Calculated properties

| formula | symmetry | method | result | experiment |
|---|---|---|---|---|
| cubic ordered Mg0.75Hg0.25S | P-43m, cubic | DFT-HSE06 | theoretical minimum direct band gap 2.99 eV; theoretical fundamental gap including spin–orbit effects 2.96 eV; ρ 3.56 g/cm³; decomposition energy ΔEd (compound minus competing phases) 17 meV/atom | - |
| NiAs-type CoAs | - | r²SCAN+rVV10 | cell volume per atom 13.4 Å^3/atom | CoAs (Cmcm): volume 13.43 Å³/atom (diffraction) |